{"compound": "Ti3C2As", "space_group": "P63/mmc, No. 194", "system": "(10-10) in-plane biaxial strain of -1%", "method": "DFT-r2SCAN", "volume [Å³ per atom]": 12.1}
{"compound": "MnCr2SnO6", "space_group": "R3, No. 146", "method": "rigid-ion Morse (force field)", "volume [Å³ per atom]": 10.9}
{"compound": "In4Ga2AlAs7", "space_group": "C2, No. 5", "system": "(001) in-plane biaxial strain of +0.8%", "method": "DFT-HSE06", "volume [Å³ per atom]": 26.1}
{"compound": "sulfur", "space_group": "P21/c, No. 14", "system": "at 1.5 gigapascals", "method": "r2SCAN+D3(BJ)", "volume [Å³ per atom]": 22.9, "measured": "S (Fddd) at ambient pressure: volume = 25.52 Å³/atom (diffraction)"}
{"compound": "KNaTa2O6", "space_group": "Amm2, No. 38", "method": "MACE-MPA-0 (machine-learned potential)", "volume [Å³ per atom]": 12.9}
{"compound": "silicon ditelluride", "space_group": "Pa-3, No. 205", "system": "uniaxial strain ε = +1.6% along [111]", "method": "DFT-HSE06", "volume [Å³ per atom]": 25.5}
{"compound": "Zr2N2Te", "space_group": "Immm, No. 71", "method": "DFT-r2SCAN", "volume [Å³ per atom]": 19.7}
{"compound": "HfSn3O8", "space_group": "Cmmm, No. 65", "method": "DFT-PBEsol", "volume [Å³ per atom]": 12.3}
{"compound": "CrMoP8", "space_group": "C2, No. 5", "method": "DFT-PBEsol", "volume [Å³ per atom]": 15.2}
{"compound": "Fe3CoPt4Ni4", "space_group": "Pmm2", "method": "PET-OMat-S (machine-learned potential)", "volume [Å³ per atom]": 12.8}
{"compound": "MgZnGa2Al2O8", "space_group": "Imm2, No. 44", "method": "SevenNet-l3i5 (machine-learned potential)", "volume [Å³ per atom]": 10.3}
{"compound": "Li3VO4", "space_group": "I-42m", "method": "DFT-HSE06", "volume [Å³ per atom]": 10.6, "measured": "Li3VO4 (Pmn21): volume = 10.65 Å³/atom (diffraction)"}
{"compound": "BiTeSe3", "space_group": "P21/m, No. 11", "system": "at 0.5 gigapascals", "method": "BEEF-vdW", "volume [Å³ per atom]": 32.9}
{"compound": "LiNbPt2", "space_group": "P4/mmm, No. 123", "system": "(001) in-plane biaxial strain of +1%", "method": "BEEF-vdW", "volume [Å³ per atom]": 15.0}
{"compound": "PtSn4S8Se2", "space_group": "P3m1, No. 156", "method": "rev-vdW-DF2", "volume [Å³ per atom]": 22.6}
{"compound": "Ti2CrAg", "space_group": "P4/mmm", "method": "DFT-r2SCAN", "volume [Å³ per atom]": 15.5}
{"compound": "manganese telluride", "space_group": "P63/mmc, No. 194", "system": "(0001) in-plane biaxial strain of +1%", "method": "DFT (LDA)", "volume [Å³ per atom]": 21.7, "measured": "unstrained MnTe (P63/mmc): volume = 25.08 Å³/atom (diffraction)"}
{"compound": "C14 TiCr2", "method": "DFT-r2SCAN", "volume [Å³ per atom]": 13.2, "measured": "volume = 14.05 Å³/atom (diffraction)"}
{"compound": "In2Ga5P7", "space_group": "R3m", "method": "PET-OMAD-S (machine-learned potential)", "volume [Å³ per atom]": 21.6}
{"compound": "NiAs-type MgTe", "space_group": "P63/mmc", "method": "DFT (LDA)", "volume [Å³ per atom]": 25.5, "measured": "MgTe (P63mc): volume = 33.00 Å³/atom (diffraction)"}
{"compound": "tin disulfide", "space_group": "R-3m, No. 166", "system": "(10-10) in-plane biaxial strain of +0.5%", "method": "rev-vdW-DF2", "volume [Å³ per atom]": 23.2}
{"compound": "B5SbAs4", "space_group": "R3m, No. 160", "method": "GFN1-xTB (tight binding)", "volume [Å³ per atom]": 13.7}
{"compound": "C18H4I4N4S4", "space_group": "P-1, No. 2", "method": "PET-OMat-S+D3(BJ) (machine-learned potential)", "volume [Å³ per atom]": 15.5}
{"compound": "CaGeSe2O8", "space_group": "R-3m, No. 166", "method": "DFT (LDA)", "volume [Å³ per atom]": 12.7}
{"compound": "K2AcBiTe4", "space_group": "P2/m", "method": "DFT-r2SCAN", "volume [Å³ per atom]": 39.6}
{"compound": "Zn2WO4", "space_group": "C2/c", "method": "DFT-HSE06", "volume [Å³ per atom]": 13.7}
{"compound": "tetragonal silver indium selenide", "system": "(110) in-plane biaxial strain of +0.5%", "method": "PET-OMAD-S (machine-learned potential)", "volume [Å³ per atom]": 27.4, "measured": "unstrained AgInSe2 (I-42d): volume = 27.27 Å³/atom (diffraction)"}
{"compound": "A7 phosphorus", "system": "uniaxial strain ε = +1% along [1-100]", "method": "rev-vdW-DF2", "volume [Å³ per atom]": 16.2, "measured": "unstrained P (Cmce): volume = 19.03 Å³/atom (293 K, diffraction)"}
{"compound": "C5Cl3MnO5Sn", "space_group": "P21/c", "method": "rVV10", "volume [Å³ per atom]": 19.2, "measured": "volume = 20.69 Å³/atom (diffraction)"}
{"compound": "chalcopyrite zinc germanium phosphide", "space_group": "I-42d, No. 122", "system": "(110) in-plane biaxial strain of -1.5%", "method": "vdW-DF2", "volume [Å³ per atom]": 22.0, "measured": "unstrained ZnGeP2 (I-42d): volume = 20.05 Å³/atom (diffraction)"}
{"compound": "Ti3C2N", "space_group": "Immm, No. 71", "method": "GFN1-xTB (tight binding)", "volume [Å³ per atom]": 9.6}
{"compound": "alpha-tetrathiafulvalene (C6H4S4)", "system": "(001) in-plane biaxial strain of +1%", "method": "r2SCAN+D3(BJ)", "volume [Å³ per atom]": 13.7, "measured": "unstrained C6H4S4 (P21/c): volume = 13.85 Å³/atom (98 K, diffraction)"}